How well do first-principles methods describe Sr2Al6O11 (Pnnm)?

Volume: calculated: r2SCAN meta-GGA 11.84 Å³/atom; PBE0 11.84 Å³/atom; r2SCAN0 11.65 Å³/atom; r2SCAN+rVV10 11.74 Å³/atom | measured: 11.84 Å³/atom (diffraction)